Calculated properties

LiCrRu2 (space group Fm-3m) (-1% biaxial strain in the (001) plane) was studied in WC, where its density of states within about 0.2 eV of the Fermi level equals 0.805 states/eV per atom and its mean Fermi velocity equals 3.489 10⁵ m/s.
YAl2BN4 (space group Amm2) was studied in PBE+D3(BJ), where its density equals 3.191 g/cm³, its mean distance to the nearest neighbour equals 1.752 Å, its lattice constant a equals 3.058 Å, its lattice constant b equals 12.23 Å, its lattice constant c equals 11.68 Å and its mean distance from the Y site to its 3 nearest neighbours equals 2.026 Å.
alpha-BeCl2 (space group Ibam) was studied in PBE+D3(BJ), where its lattice constant a equals 5.185 Å, its lattice constant b equals 9.799 Å, its lattice constant c equals 5.208 Å, its density equals 2.006 g/cm³ and its mean distance to the nearest neighbour equals 2.032 Å. As measured, it has a = 5.285, b = 9.807, c = 5.227 Å (diffraction, on the paper's own axes) and a density of 1.9 g/cm³ (orthorhombic, 298 K).
Within DFT-LDA, gallium aluminum arsenide (Ga$_3$AlAs$_4$) (space group Pm, #6) (sheared by +1.5% between the [001] and [100] axes) is found to have a mean electron effective mass of 0.06 electron masses.
Within PBE+D3(BJ), W2Zr2S5Se3 (space group P3m1) is found to have a formation energy of -1.03 eV per atom.
Ba$_2$Cu$_2$PSb (space group P$\bar{6}$m2, #187) (+1% equibiaxial strain in (0001)) was studied in GGA-PBEsol, where its mean in-plane stress, positive in tension equals 1.067 GPa.
CuPt-ordered Ga$_2$PAs (+0.75% equibiaxial strain in (0001)) was studied in GLLB-SC, where its computed band gap equals 1.33 eV. Experimentally, unstrained Ga2PAs (alloy, F-43m) has a band gap of 2.0 eV (300 K).
SrTaO2Se (space group P4/mmm) was studied in DFT-LDA (remark: without LO-TO splitting), where its highest zone-center phonon frequency equals 511 cm⁻¹.